Relaxed structures from a DFT study of interstitial Ag in Ta3N5 (Cmcm)

They can include metastable forms and reference structures, such as a clean host or a free molecule. Learned potentials proposed many of the starting structures, and made any amorphous part.

A periodic cell (AgN50Ta30, charge +3), relaxed in r2SCAN with forces of up to 0.13 eV/Å left:
81
Lattice="0 -10.2616 0 0 0 10.2984 -9.6807 -5.1308 0" pbc="T T T"
Ta -7.835 -11.682 0.563
Ta -3.777 -11.677 0.561
Ta -9.663 -6.478 0.616
Ta -5.808 -6.488 0.61
Ta -1.951 -6.477 0.612
N -0.036 -7.11 0.739
N -1.902 -1.98 0.746
N -7.741 -7.1 0.786
N -3.881 -7.091 0.782
N -5.803 -11.954 0.852
N -5.807 -4.569 1.137
N -9.668 -14.895 1.214
N -7.876 -9.791 1.249
N -3.746 -9.784 1.248
N -1.944 -4.634 1.214
Ag -5.813 -9.93 1.614
N -5.812 -7.83 2.486
Ta -9.671 -13.383 2.578
N -7.745 -12.702 2.551
Ta -7.853 -8.183 2.629
Ta -3.774 -8.185 2.623
N -1.893 -7.515 2.579
Ta -5.817 -3.145 2.616
Ta -1.962 -3.121 2.579
N -3.877 -2.437 2.558
N -0.049 -2.38 2.587
N -7.752 -9.766 3.916
N -3.849 -9.767 3.916
N -0.011 -9.762 3.93
N -5.807 -4.667 3.911
N -1.922 -4.633 3.929
N -9.675 -12.221 4.391
N -5.812 -12.249 4.382
N -7.739 -7.066 4.364
N -3.882 -7.066 4.362
N -1.947 -1.962 4.396
Ta -7.759 -11.628 4.522
Ta -3.859 -11.627 4.519
Ta -1.911 -6.471 4.54
Ta -0.028 -1.342 4.539
Ta -5.808 -6.485 4.617
Ta -7.756 -8.893 5.758
Ta -3.86 -8.894 5.756
Ta -0.002 -8.876 5.767
Ta -5.808 -3.723 5.759
Ta -1.932 -3.744 5.768
N -7.742 -13.405 5.906
N -9.675 -8.269 5.904
N -5.806 -8.287 5.911
N -1.938 -8.271 5.909
N -3.871 -3.147 5.907
N -7.752 -10.733 6.359
N -3.881 -10.733 6.36
N -5.813 -5.611 6.376
N -1.926 -5.597 6.376
N -0.014 -0.464 6.379
N -5.805 -12.956 7.7
N -9.669 -12.942 7.729
Ta -7.738 -12.252 7.698
Ta -3.859 -12.251 7.697
N -7.748 -7.842 7.728
N -3.865 -7.839 7.728
Ta -5.799 -7.178 7.708
Ta -1.907 -7.126 7.708
N -1.94 -2.678 7.726
Ta -0.013 -1.993 7.707
N -5.812 -5.632 9.044
N -7.77 -10.719 9.059
N -3.839 -10.717 9.06
N -9.661 -5.608 9.069
N -1.962 -5.604 9.067
N -1.929 -8.288 9.534
N -0.007 -3.161 9.537
N -7.719 -13.389 9.555
Ta -7.789 -8.855 9.59
Ta -3.834 -8.853 9.594
N -5.808 -8.26 9.557
Ta -5.813 -3.813 9.565
N -3.895 -3.125 9.553
Ta -0.002 -8.891 9.66
Ta -1.942 -3.76 9.666

A periodic cell (AgN50Ta30, charge +2, atomic moments summing to 0.8 μB), relaxed in r2SCAN with forces of up to 0.17 eV/Å left:
81
Lattice="0 -10.2616 0 0 0 10.2984 -9.6807 -5.1308 0" pbc="T T T"
Ta -7.82 -11.675 0.565
Ta -3.792 -11.671 0.564
Ta -9.665 -6.482 0.611
Ta -5.807 -6.487 0.618
Ta -1.948 -6.481 0.606
N -0.031 -7.114 0.735
N -1.907 -1.984 0.738
N -5.805 -12.134 0.783
N -7.741 -7.107 0.769
N -3.879 -7.103 0.766
N -9.669 -14.899 1.214
N -7.905 -9.783 1.24
N -3.718 -9.78 1.239
N -5.806 -4.609 1.182
N -1.948 -4.638 1.214
Ag -5.814 -10.012 1.721
Ta -9.675 -13.376 2.574
N -7.747 -12.69 2.553
Ta -7.831 -8.17 2.619
Ta -3.8 -8.173 2.614
N -5.812 -7.628 2.562
N -1.903 -7.518 2.575
Ta -5.817 -3.128 2.594
Ta -1.96 -3.115 2.575
N -3.876 -2.427 2.557
N -0.04 -2.383 2.579
N -7.707 -9.757 3.91
N -3.897 -9.758 3.91
N -0.008 -9.76 3.924
N -5.807 -4.654 3.914
N -1.924 -4.63 3.923
N -9.672 -12.216 4.384
N -5.811 -12.234 4.376
N -7.756 -7.07 4.385
N -3.866 -7.069 4.381
N -1.949 -1.957 4.389
Ta -7.75 -11.619 4.523
Ta -3.868 -11.62 4.522
Ta -1.911 -6.471 4.539
Ta -0.026 -1.34 4.539
Ta -5.808 -6.49 4.556
Ta -9.679 -14.005 5.766
Ta -7.75 -8.879 5.768
Ta -3.866 -8.879 5.763
Ta -5.809 -3.746 5.758
Ta -1.937 -3.742 5.767
N -7.738 -13.404 5.901
N -9.68 -8.272 5.902
N -5.806 -8.28 5.905
N -1.933 -8.273 5.905
N -3.876 -3.145 5.902
N -7.766 -10.729 6.359
N -3.862 -10.728 6.359
N -5.813 -5.609 6.37
N -1.928 -5.594 6.373
N -0.012 -0.463 6.376
N -5.806 -12.954 7.711
N -9.671 -12.947 7.721
Ta -7.733 -12.26 7.699
Ta -3.864 -12.26 7.696
N -7.743 -7.834 7.721
N -3.868 -7.83 7.722
Ta -5.798 -7.152 7.708
Ta -1.914 -7.133 7.706
N -1.939 -2.683 7.718
Ta -0.003 -2.001 7.708
N -7.733 -10.728 9.061
N -3.881 -10.727 9.06
N -9.673 -5.611 9.065
N -5.811 -5.611 9.057
N -1.944 -5.609 9.063
N -7.736 -13.403 9.538
N -5.808 -8.27 9.546
N -1.934 -8.289 9.521
N -0.001 -3.16 9.523
N -3.878 -3.141 9.536
Ta -7.774 -8.868 9.627
Ta -3.848 -8.868 9.626
Ta -5.813 -3.783 9.623
Ta -0.009 -8.894 9.658
Ta -1.935 -3.763 9.662

A periodic cell (AgN50Ta30, charge +3), relaxed in r2SCAN with forces of up to 0.10 eV/Å left:
81
Lattice="0 -10.2616 0 0 0 10.2984 -9.6807 -5.1308 0" pbc="T T T"
Ta -3.908 -11.598 0.649
Ta -5.79 -6.471 0.643
Ta -0.009 -1.357 0.583
Ta -7.743 -11.625 0.668
Ta -1.953 -6.493 0.671
N -5.83 -12.216 0.792
N -7.758 -7.064 0.817
N -3.873 -7.086 0.795
N -0.011 -7.115 0.811
N -1.946 -1.933 0.814
N -7.749 -9.76 1.274
N -3.895 -9.758 1.261
N -0.021 -9.797 1.277
N -5.816 -4.63 1.259
N -1.955 -4.631 1.277
N -7.761 -12.697 2.632
Ta -0.02 -8.278 2.584
Ta -7.658 -8.178 2.559
Ta -3.874 -8.249 2.609
N -1.947 -7.563 2.637
N -5.776 -7.511 2.608
Ta -5.845 -3.119 2.606
Ta -2.054 -3.044 2.559
N -3.93 -2.379 2.602
N -0.013 -2.638 2.682
Ag -0.01 -4.8 3.581
N -7.613 -9.783 3.939
N -2.081 -4.651 3.945
N -9.68 -14.839 4.039
N -3.862 -9.76 3.978
N -5.82 -4.63 3.975
N -5.786 -12.239 4.441
N -7.764 -7.094 4.406
N -3.921 -7.108 4.447
N -0.009 -6.869 4.352
N -1.943 -1.967 4.4
Ta -7.666 -11.675 4.622
Ta -3.867 -11.605 4.572
Ta -5.837 -6.472 4.578
Ta -2.036 -6.543 4.622
Ta -0.01 -1.352 4.567
Ta -3.883 -8.887 5.829
Ta -5.822 -3.76 5.821
N -7.773 -13.386 5.942
Ta -7.72 -8.853 5.883
Ta -0.013 -8.929 5.916
N -1.922 -8.254 5.938
Ta -1.987 -3.723 5.894
N -0.008 -3.129 5.932
N -5.81 -8.284 5.963
N -3.889 -3.153 5.957
N -7.736 -10.716 6.422
N -3.864 -10.736 6.417
N -5.856 -5.602 6.42
N -1.974 -5.586 6.428
N -0.025 -0.492 6.442
N -5.824 -12.935 7.762
Ta -3.893 -12.251 7.78
Ta -7.74 -12.249 7.791
N -7.752 -7.832 7.758
N -3.87 -7.807 7.762
N -0.007 -7.829 7.785
Ta -5.793 -7.123 7.78
Ta -1.94 -7.118 7.794
N -1.947 -2.703 7.761
Ta -0.001 -2.029 7.777
N -7.759 -10.728 9.124
N -3.897 -10.721 9.109
N -5.794 -5.59 9.107
N -1.934 -5.597 9.128
N -0.002 -0.473 9.114
N -7.756 -13.399 9.584
N -5.822 -8.266 9.58
N -1.944 -8.272 9.585
N -0.009 -3.15 9.579
N -3.878 -3.138 9.583
Ta -7.75 -8.886 9.727
Ta -3.888 -8.868 9.717
Ta -0.012 -8.846 9.732
Ta -1.957 -3.754 9.73
Ta -5.815 -3.738 9.719

A periodic cell (AgN50Ta30, charge +1), relaxed in r2SCAN with forces of up to 0.20 eV/Å left:
81
Lattice="0 -10.2616 0 0 0 10.2984 -9.6807 -5.1308 0" pbc="T T T"
Ta -3.878 -11.655 0.6
Ta -7.761 -11.642 0.605
Ta -9.672 -6.512 0.6
Ta -5.818 -6.53 0.591
Ta -1.927 -6.53 0.589
N -5.823 -12.246 0.746
N -7.747 -7.118 0.744
N -3.877 -7.133 0.718
N -0.011 -7.12 0.74
N -1.936 -1.983 0.746
N -7.761 -9.793 1.212
N -3.889 -9.806 1.208
N -0.004 -9.795 1.212
N -5.804 -4.661 1.221
N -1.959 -4.662 1.222
Ta -5.865 -13.332 2.559
N -7.777 -12.683 2.559
Ta -7.748 -8.267 2.561
Ta -3.888 -8.317 2.565
Ta -0.029 -8.273 2.561
N -9.671 -7.559 2.562
N -5.81 -7.604 2.56
N -1.953 -7.606 2.559
Ta -1.911 -3.067 2.559
N -3.883 -2.422 2.567
Ag -3.87 -5.239 2.666
N -9.676 -14.925 3.918
N -7.755 -9.792 3.917
N -3.873 -9.799 3.925
N -5.842 -4.657 3.909
N -1.899 -4.659 3.911
N -5.828 -12.244 4.375
N -7.754 -7.121 4.378
N -3.883 -7.116 4.384
N -0.011 -7.124 4.38
N -1.94 -1.98 4.376
Ta -3.88 -11.656 4.524
Ta -7.761 -11.639 4.527
Ta 0 -1.381 4.53
Ta -5.838 -6.529 4.554
Ta -1.919 -6.531 4.556
Ta -7.756 -8.91 5.762
Ta -3.88 -8.913 5.773
Ta -0.004 -8.91 5.763
Ta -5.825 -3.772 5.773
Ta -1.937 -3.773 5.772
N -7.752 -13.435 5.903
N -5.815 -8.304 5.903
N -1.941 -8.305 5.906
N -3.878 -3.176 5.886
N -0.005 -3.174 5.903
N -7.755 -10.759 6.366
N -3.888 -10.761 6.368
N -5.827 -5.626 6.367
N -1.946 -5.628 6.369
N -0.013 -0.497 6.366
N -5.81 -12.984 7.712
Ta -7.745 -12.291 7.718
Ta -3.869 -12.293 7.715
N -7.75 -7.845 7.712
N -3.877 -7.849 7.716
N -0.001 -7.843 7.715
Ta -9.672 -7.163 7.716
Ta -5.811 -7.167 7.721
Ta -1.929 -7.169 7.722
N -1.943 -2.723 7.712
N -7.751 -10.76 9.058
N -3.871 -10.767 9.059
N -9.675 -5.629 9.058
N -5.835 -5.629 9.062
N -1.928 -5.628 9.062
N -7.749 -13.436 9.529
N -5.817 -8.313 9.52
N -1.939 -8.314 9.522
N -3.878 -3.182 9.533
N -0.006 -3.178 9.525
Ta -7.758 -8.912 9.666
Ta -3.883 -8.906 9.658
Ta -0.006 -8.909 9.663
Ta -5.821 -3.775 9.655
Ta -1.944 -3.774 9.655

A periodic cell (AgN100Ta60, charge +1), relaxed in r2SCAN:
161
Lattice="5.8084 -5.1308 10.2984 5.8084 -5.1308 -10.2984 13.553 5.1308 0" pbc="T T T"
Ta 15.487 -1.373 -9.681
N 13.553 -1.976 -9.539
N 5.801 -4.648 -9.076
Ta 9.677 -3.115 -7.725
Ta 13.548 -3.117 -7.725
N 11.617 -2.432 -7.725
N 15.487 -2.431 -7.725
N 9.682 -4.65 -6.375
N 5.803 -4.648 -6.373
N 13.559 -4.649 -6.373
N 15.493 0.479 -6.372
N 9.681 -1.977 -5.909
N 13.553 -1.976 -5.91
N 17.42 -1.975 -5.908
N 21.291 -1.966 -5.911
Ta 9.682 -6.497 -5.767
Ta 7.747 -1.375 -5.768
Ta 11.617 -1.383 -5.764
Ta 15.486 -1.373 -5.767
Ta 19.348 -1.364 -5.76
Ta 5.81 -3.761 -4.531
Ta 9.681 -3.764 -4.531
Ta 13.554 -3.763 -4.53
Ta 17.425 -3.767 -4.532
Ta 15.497 1.362 -4.529
N 3.875 -3.162 -4.383
N 7.746 -3.164 -4.386
N 11.618 -3.163 -4.387
N 15.491 -3.163 -4.386
N 19.362 -3.162 -4.388
N 13.558 1.971 -4.388
N 9.682 -5.617 -3.925
N 13.561 -5.614 -3.921
N 7.747 -0.489 -3.924
N 11.619 -0.487 -3.921
N 15.491 -0.487 -3.922
N 19.357 -0.483 -3.921
N 11.618 -7.836 -2.581
Ta 13.563 -7.153 -2.574
Ta 9.687 -7.149 -2.577
N 5.81 -2.706 -2.567
N 9.683 -2.706 -2.574
N 13.555 -2.705 -2.574
N 17.427 -2.704 -2.573
N 21.3 -2.706 -2.581
Ta 3.878 -2.019 -2.571
Ta 7.754 -2.022 -2.575
Ta 11.623 -2.024 -2.571
Ta 15.492 -2.023 -2.58
Ta 19.365 -2.021 -2.58
N 11.618 2.427 -2.575
N 15.491 2.425 -2.567
Ta 13.556 3.109 -2.569
N 9.687 -5.619 -1.227
N 13.558 -5.62 -1.226
N 17.429 -5.618 -1.229
N 21.302 -5.618 -1.228
N 3.875 -0.486 -1.224
N 7.755 -0.483 -1.229
N 11.621 -0.487 -1.225
N 15.483 -0.483 -1.226
N 19.376 -0.483 -1.226
N 9.683 -8.293 -0.766
N 13.554 -8.295 -0.763
N 7.75 -3.163 -0.76
N 11.62 -3.166 -0.761
N 15.491 -3.161 -0.759
N 19.367 -3.16 -0.762
N 9.682 1.968 -0.763
N 13.553 1.969 -0.761
N 3.875 -3.169 -0.748
Ta 11.618 -8.892 -0.62
Ta 5.815 -3.757 -0.632
Ta 9.684 -3.768 -0.62
Ta 13.551 -3.771 -0.622
Ta 17.428 -3.77 -0.63
Ta 21.305 -3.769 -0.622
Ta 7.745 1.368 -0.621
Ta 11.616 1.364 -0.618
Ta 15.487 1.372 -0.632
Ta 9.689 -6.502 0.618
Ta 13.556 -6.506 0.619
Ta 17.427 -6.514 0.614
Ta 3.875 -1.366 0.618
Ta 7.761 -1.364 0.609
Ta 11.619 -1.37 0.618
Ta 15.471 -1.385 0.595
Ta 19.387 -1.384 0.595
Ta 13.541 3.767 0.611
N 17.428 -1.975 0.748
N 11.619 -7.105 0.759
N 15.49 -7.108 0.759
N 5.818 -1.966 0.76
N 9.689 -1.975 0.758
N 13.554 -1.977 0.759
N 21.304 -1.976 0.757
N 11.612 3.156 0.758
N 15.483 3.165 0.76
N 9.684 -4.651 1.224
N 13.552 -4.654 1.222
N 17.426 -4.658 1.216
N 21.3 -4.652 1.222
N 5.828 -4.643 1.231
N 3.872 0.48 1.226
N 7.749 0.481 1.223
N 11.615 0.481 1.226
N 15.471 0.487 1.231
Ta 11.613 -8.245 2.574
N 9.682 -7.562 2.574
N 13.554 -7.564 2.574
Ta 17.425 -3.158 2.573
Ta 5.849 -3.054 2.574
Ta 9.694 -3.117 2.574
Ta 13.555 -3.128 2.574
Ta 21.298 -3.124 2.574
N 15.494 -2.456 2.573
N 19.364 -2.455 2.573
N 3.875 -2.411 2.574
N 7.767 -2.413 2.574
N 11.623 -2.434 2.574
Ag 17.426 -0.105 2.574
Ta 11.601 2.016 2.574
Ta 15.447 2.077 2.574
N 13.534 2.72 2.574
N 9.686 -4.651 3.924
N 13.554 -4.654 3.926
N 17.428 -4.658 3.933
N 5.831 -4.643 3.918
N 11.617 0.481 3.923
N 15.473 0.488 3.918
N 11.618 -7.105 4.389
N 5.818 -1.966 4.388
N 9.689 -1.975 4.39
N 13.554 -1.977 4.389
N 17.428 -1.974 4.399
N 21.303 -1.976 4.39
Ta 9.687 -6.502 4.531
Ta 7.76 -1.364 4.54
Ta 11.618 -1.37 4.532
Ta 15.47 -1.385 4.555
Ta 19.386 -1.384 4.554
Ta 5.817 -3.757 5.78
Ta 9.685 -3.768 5.768
Ta 13.553 -3.771 5.77
Ta 17.429 -3.771 5.777
Ta 15.488 1.372 5.78
N 3.875 -3.168 5.897
N 7.75 -3.163 5.91
N 11.62 -3.166 5.91
N 15.492 -3.161 5.908
N 9.684 -5.62 6.376
N 11.619 -0.487 6.373
N 15.481 -0.483 6.375
N 19.374 -0.483 6.375
N 9.684 -2.706 7.724
N 13.555 -2.706 7.724
Ta 11.623 -2.024 7.721
Ta 15.492 -2.024 7.729
N 19.359 -0.483 9.07
N 11.618 -3.163 9.536
Ta 9.681 -3.764 9.678

A periodic cell (AgN100Ta60, charge +3), relaxed in r2SCAN with forces of up to 0.15 eV/Å left:
161
Lattice="5.8084 -5.1308 10.2984 5.8084 -5.1308 -10.2984 13.553 5.1308 0" pbc="T T T"
Ta 15.483 -1.374 -9.684
N 13.55 -1.97 -9.545
N 5.797 -4.645 -9.077
Ta 9.681 -3.127 -7.729
Ta 13.547 -3.109 -7.724
N 11.615 -2.391 -7.717
N 15.476 -2.419 -7.724
N 5.813 -4.652 -6.373
N 9.689 -4.673 -6.384
N 13.544 -4.636 -6.375
N 15.5 0.481 -6.365
N 9.689 -1.989 -5.911
N 13.547 -1.955 -5.911
N 17.415 -1.979 -5.9
N 21.291 -1.985 -5.928
Ta 7.757 -1.376 -5.772
Ta 11.619 -1.362 -5.8
Ta 15.484 -1.369 -5.767
Ta 19.349 -1.366 -5.761
Ta 9.683 -6.499 -5.737
Ta 5.826 -3.768 -4.53
Ta 17.408 -3.761 -4.534
Ta 9.689 -3.747 -4.533
Ta 13.548 -3.746 -4.531
Ta 15.507 1.351 -4.52
N 3.882 -3.179 -4.381
N 7.758 -3.169 -4.386
N 15.478 -3.157 -4.382
N 19.346 -3.163 -4.392
N 11.618 -3.099 -4.407
N 9.703 -5.626 -3.936
N 13.535 -5.602 -3.926
N 7.761 -0.495 -3.921
N 11.61 -0.487 -3.891
N 15.479 -0.486 -3.913
N 19.365 -0.488 -3.921
N 11.623 -7.833 -2.589
Ta 9.684 -7.142 -2.558
Ta 13.577 -7.128 -2.57
N 5.814 -2.71 -2.575
N 9.685 -2.729 -2.576
N 13.55 -2.715 -2.567
N 17.421 -2.7 -2.57
N 21.292 -2.707 -2.589
Ta 3.877 -2.04 -2.601
Ta 7.754 -2.029 -2.572
Ta 15.48 -2.024 -2.569
Ta 19.342 -2.008 -2.568
N 11.622 2.447 -2.572
N 15.482 2.417 -2.58
Ta 13.559 3.129 -2.558
Ta 11.62 -2.041 -2.536
N 9.674 -5.622 -1.232
N 13.576 -5.618 -1.224
N 17.438 -5.605 -1.231
N 21.299 -5.609 -1.227
N 3.871 -0.484 -1.228
N 7.761 -0.478 -1.233
N 11.626 -0.488 -1.221
N 15.47 -0.486 -1.219
N 19.361 -0.486 -1.221
N 9.682 -8.291 -0.772
N 13.553 -8.293 -0.771
N 3.872 -3.168 -0.767
N 7.742 -3.157 -0.756
N 11.618 -3.173 -0.754
N 15.494 -3.156 -0.75
N 19.365 -3.153 -0.756
N 9.685 1.975 -0.765
N 13.556 1.983 -0.755
Ta 11.62 -8.882 -0.606
Ta 5.813 -3.769 -0.633
Ta 9.677 -3.769 -0.617
Ta 13.561 -3.767 -0.616
Ta 17.429 -3.758 -0.635
Ta 21.299 -3.76 -0.605
Ta 7.75 1.377 -0.627
Ta 11.621 1.366 -0.604
Ta 15.489 1.357 -0.631
Ta 3.873 -1.348 0.53
Ta 9.688 -6.503 0.627
Ta 13.555 -6.511 0.62
Ta 17.432 -6.505 0.601
Ta 11.62 -1.369 0.625
Ta 15.475 -1.373 0.622
Ta 19.379 -1.373 0.626
Ta 7.778 -1.346 0.599
Ta 13.519 3.775 0.605
N 15.498 -7.13 0.749
N 9.691 -1.975 0.745
N 11.626 -7.106 0.755
N 13.552 -1.985 0.762
N 17.428 -1.951 0.77
N 21.308 -1.979 0.761
N 5.806 -1.942 0.782
N 11.604 3.159 0.753
N 15.491 3.191 0.786
N 9.684 -4.653 1.223
N 13.553 -4.663 1.227
N 21.304 -4.652 1.224
N 5.843 -4.644 1.224
N 17.422 -4.648 1.223
N 3.881 0.464 1.224
N 7.753 0.493 1.221
N 11.617 0.484 1.226
N 15.469 0.488 1.226
Ta 5.914 -3.059 2.514
Ta 17.427 -3.137 2.522
Ta 15.39 2.072 2.518
Ta 11.625 -8.252 2.577
N 9.698 -7.557 2.568
N 13.566 -7.567 2.57
Ta 9.709 -3.122 2.573
Ta 13.547 -3.14 2.561
Ta 21.315 -3.134 2.565
N 3.874 -2.715 2.647
N 15.48 -2.46 2.591
N 19.38 -2.455 2.59
N 7.798 -2.393 2.567
N 11.616 -2.429 2.57
Ta 11.582 2.017 2.581
N 13.499 2.731 2.57
Ag 17.426 0.318 3.532
N 5.935 -4.669 3.895
N 9.703 -4.651 3.928
N 13.556 -4.657 3.933
N 11.591 0.484 3.923
N 15.363 0.461 3.895
N 17.428 -4.563 3.986
N 17.428 -1.699 4.288
N 11.635 -7.115 4.392
N 5.817 -1.985 4.367
N 9.677 -1.982 4.398
N 13.508 -1.992 4.39
N 21.35 -1.988 4.389
Ta 9.718 -6.5 4.524
Ta 7.748 -1.352 4.536
Ta 11.585 -1.364 4.533
Ta 15.386 -1.437 4.578
Ta 19.466 -1.435 4.577
Ta 9.693 -3.773 5.772
Ta 13.542 -3.784 5.778
Ta 5.847 -3.732 5.849
Ta 15.459 1.399 5.848
Ta 17.426 -3.822 5.87
N 3.874 -3.204 5.906
N 7.759 -3.157 5.907
N 11.62 -3.177 5.922
N 15.507 -3.135 5.877
N 19.349 -3.135 5.877
N 9.693 -5.627 6.377
N 11.604 -0.485 6.372
N 15.428 -0.47 6.377
N 19.437 -0.471 6.379
N 9.686 -2.696 7.729
N 13.566 -2.702 7.714
Ta 11.63 -2.011 7.715
Ta 15.489 -1.998 7.74
N 19.344 -0.474 9.069
N 11.623 -3.15 9.53
Ta 9.685 -3.728 9.679

A periodic cell (AgN100Ta60, charge +2, atomic moments summing to 0.8 μB), relaxed in r2SCAN:
161
Lattice="5.8084 -5.1308 10.2984 5.8084 -5.1308 -10.2984 13.553 5.1308 0" pbc="T T T"
Ta 15.488 -1.371 -9.682
N 13.552 -1.966 -9.538
N 5.81 -4.651 -9.074
Ta 9.68 -3.12 -7.721
Ta 13.547 -3.113 -7.722
N 11.617 -2.413 -7.726
N 15.481 -2.423 -7.723
N 9.685 -4.66 -6.376
N 5.795 -4.646 -6.37
N 13.565 -4.643 -6.37
N 15.495 0.48 -6.371
N 9.684 -1.987 -5.905
N 13.55 -1.974 -5.905
N 17.412 -1.975 -5.901
N 21.285 -1.949 -5.911
Ta 7.747 -1.377 -5.767
Ta 11.618 -1.377 -5.757
Ta 15.481 -1.372 -5.762
Ta 19.33 -1.356 -5.751
Ta 9.683 -6.496 -5.742
Ta 5.81 -3.755 -4.534
Ta 9.684 -3.755 -4.529
Ta 13.557 -3.757 -4.524
Ta 17.427 -3.764 -4.535
Ta 15.493 1.369 -4.536
N 3.874 -3.16 -4.379
N 7.746 -3.163 -4.384
N 11.62 -3.159 -4.385
N 15.492 -3.158 -4.383
N 19.362 -3.157 -4.388
N 13.558 1.977 -4.393
N 9.683 -5.621 -3.928
N 13.574 -5.61 -3.913
N 7.761 -0.486 -3.924
N 11.624 -0.481 -3.921
N 15.485 -0.48 -3.921
N 19.35 -0.476 -3.915
N 11.625 -7.841 -2.578
Ta 9.69 -7.16 -2.57
Ta 13.566 -7.159 -2.574
N 5.814 -2.708 -2.562
N 9.684 -2.703 -2.579
N 13.558 -2.703 -2.569
N 17.429 -2.697 -2.571
N 21.3 -2.71 -2.575
Ta 3.878 -2.018 -2.575
Ta 7.762 -2.01 -2.579
Ta 11.624 -2.017 -2.572
Ta 15.492 -2.012 -2.588
Ta 19.366 -2.015 -2.588
N 11.617 2.429 -2.58
N 15.488 2.42 -2.562
Ta 13.547 3.117 -2.579
N 9.693 -5.625 -1.228
N 13.561 -5.626 -1.226
N 17.426 -5.611 -1.239
N 21.304 -5.62 -1.233
N 3.887 -0.493 -1.215
N 7.738 -0.478 -1.226
N 11.609 -0.487 -1.224
N 15.473 -0.48 -1.227
N 19.392 -0.481 -1.228
N 9.693 -8.303 -0.769
N 13.565 -8.299 -0.762
N 7.757 -3.159 -0.763
N 11.616 -3.173 -0.77
N 9.676 1.97 -0.766
N 13.543 1.969 -0.763
Ta 17.428 -3.792 -0.661
Ta 5.838 -3.75 -0.658
N 3.875 -3.183 -0.747
N 15.493 -3.151 -0.745
N 19.365 -3.151 -0.745
Ta 15.466 1.382 -0.657
Ta 11.63 -8.897 -0.62
Ta 9.69 -3.773 -0.623
Ta 13.54 -3.781 -0.627
Ta 21.321 -3.777 -0.627
Ta 7.744 1.376 -0.619
Ta 11.606 1.366 -0.618
Ta 9.711 -6.501 0.621
Ta 13.562 -6.507 0.623
Ta 17.428 -6.5 0.634
Ta 3.875 -1.369 0.612
Ta 7.752 -1.358 0.611
Ta 11.595 -1.367 0.616
Ta 15.412 -1.421 0.579
Ta 19.445 -1.42 0.581
Ta 13.542 3.765 0.612
N 11.63 -7.113 0.759
N 15.496 -7.112 0.762
N 5.816 -1.982 0.778
N 9.68 -1.979 0.754
N 13.52 -1.995 0.754
N 21.339 -1.994 0.754
N 17.43 -1.871 0.801
N 15.486 3.149 0.777
N 11.612 3.154 0.754
N 5.969 -4.661 1.249
N 9.7 -4.651 1.224
N 13.555 -4.657 1.221
N 21.305 -4.653 1.219
N 17.428 -4.615 1.195
N 3.879 0.472 1.231
N 7.741 0.488 1.226
N 11.596 0.482 1.226
N 15.331 0.469 1.249
Ag 17.426 0.22 1.783
Ta 11.619 -8.249 2.575
N 9.691 -7.56 2.579
N 13.559 -7.566 2.577
Ta 5.893 -3.051 2.622
Ta 9.707 -3.121 2.579
Ta 13.551 -3.134 2.584
Ta 17.428 -3.136 2.605
Ta 21.31 -3.129 2.583
N 3.875 -2.527 2.573
N 15.485 -2.451 2.565
N 7.79 -2.397 2.584
N 11.62 -2.431 2.578
N 19.376 -2.448 2.567
Ta 11.588 2.016 2.572
Ta 15.409 2.081 2.62
N 13.51 2.732 2.583
N 9.688 -4.652 3.928
N 13.555 -4.657 3.925
N 17.424 -4.654 3.925
N 5.801 -4.64 3.92
N 11.616 0.484 3.925
N 15.505 0.492 3.919
N 11.622 -7.106 4.392
N 9.696 -1.976 4.401
N 13.556 -1.976 4.387
N 17.429 -1.963 4.382
N 21.305 -1.973 4.389
N 5.824 -1.95 4.39
Ta 9.687 -6.503 4.531
Ta 11.623 -1.368 4.532
Ta 15.482 -1.371 4.532
Ta 19.375 -1.371 4.53
Ta 7.779 -1.353 4.551
Ta 5.817 -3.763 5.781
Ta 9.687 -3.768 5.771
Ta 13.561 -3.767 5.767
Ta 17.43 -3.763 5.775
Ta 15.493 1.366 5.779
N 3.876 -3.166 5.906
N 7.752 -3.162 5.909
N 11.625 -3.167 5.91
N 15.495 -3.156 5.902
N 9.686 -5.621 6.382
N 11.624 -0.485 6.376
N 15.473 -0.484 6.37
N 19.377 -0.483 6.372
N 9.689 -2.716 7.725
N 13.556 -2.709 7.72
Ta 11.624 -2.029 7.705
Ta 15.489 -2.023 7.72
N 19.366 -0.487 9.07
N 11.62 -3.13 9.546
Ta 9.688 -3.76 9.682
